First-principles data

L12 SnNi$_3$ (Pm-3m)
functional: PET-OMAD-S (machine-learned potential)
remark: without LO-TO splitting
maximum zone-center phonon frequency (no LO-TO splitting): 258 1/cm

O3-NaScO2 (R-3m), +1% biaxial strain in the (0001) plane
functional: DFT (PBEsol)
remark: without LO-TO splitting
maximum zone-center phonon frequency (no LO-TO splitting): 520 1/cm

Mo3TiN4 (Pm-3m)
functional: PET-OMat-S (machine-learned potential)
remark: without LO-TO splitting
maximum zone-center phonon frequency (no LO-TO splitting): 404 1/cm

zinc-blende ZnO, pressurized to 1.5 GPa
functional: DFT (PBEsol)
remark: without LO-TO splitting
maximum zone-center phonon frequency (no LO-TO splitting): 394 1/cm
experiment: ZnO (P63mc) at ambient pressure: highest zone-centre phonon 551.7 cm⁻¹ (single crystal, 10 K, inelastic neutron scattering)

anatase (TiO$_2$), pressurized to 2.5 GPa
functional: DFT (PBEsol)
remark: without LO-TO splitting
maximum zone-center phonon frequency (no LO-TO splitting): 631 1/cm
experiment: TiO2 (anatase, I41/amd) at ambient pressure: highest zone-centre phonon 639 cm⁻¹ (powder, Raman)

tetragonal ordered Al$_{0.75}$Ga$_{0.25}$N (P-4m2)
functional: PET-OMAD-S (machine-learned potential)
remark: without LO-TO splitting
maximum zone-center phonon frequency (no LO-TO splitting): 803 1/cm

Li5Zr2 (R-3m)
functional: DFT (PBEsol)
remark: without LO-TO splitting
maximum zone-center phonon frequency (no LO-TO splitting): 407 1/cm

B2 AlRh (Pm-3m)
functional: DFT (PBE)
remark: without LO-TO splitting
maximum zone-center phonon frequency (no LO-TO splitting): 275 1/cm